Calculated properties

BeGa2O4 (Fd-3m, cubic)
functional: HSE
calculated minimum direct band gap: 5.92 eV

La8PdTa7O31F (P1, triclinic)
functional: r²SCANh
calculated minimum direct band gap: 2.20 eV
calculated electronic band gap E_g with SOC included: 2.18 eV
density: 7.62 g/cc
E_compound − E_competing phases: 36 meV atom⁻¹

TlBa2InO5 (Ima2)
functional: HSE
calculated minimum direct band gap: 1.42 eV

Bi2OS2 (Pnma, orthorhombic)
functional: HSE
calculated minimum direct band gap: 1.94 eV
measured: Bi2OS2 (tetragonal layered, CeOBiS2 type, P4/nmm): band gap 0.99 eV (powder, diffuse reflectance)

Y3RuO7 (C222_1, orthorhombic)
functional: HSE
calculated minimum direct band gap: 2.45 eV
calculated electronic band gap E_g with SOC included: 2.24 eV

KY2PS2 (P-3m1, trigonal)
functional: HSE
calculated minimum direct band gap: 2.48 eV
calculated electronic band gap E_g with SOC included: 1.50 eV

Na2Se2 (P63/mmc)
functional: HSE
calculated minimum direct band gap: 1.41 eV
calculated electronic band gap E_g with SOC included: 1.27 eV

Li2ZnGeS4 (Pmn2_1, orthorhombic)
functional: HSE
calculated minimum direct band gap: 3.44 eV
calculated electronic band gap E_g with SOC included: 3.43 eV
density: 2.91 g/cc
E_compound − E_competing phases: 9 meV atom⁻¹
measured: Li2ZnGeS4 (α, orthorhombic): density 2.922 g/cm³ (X-ray density); Li2ZnGeS4 (β, monoclinic, Pc): band gap 3.49 eV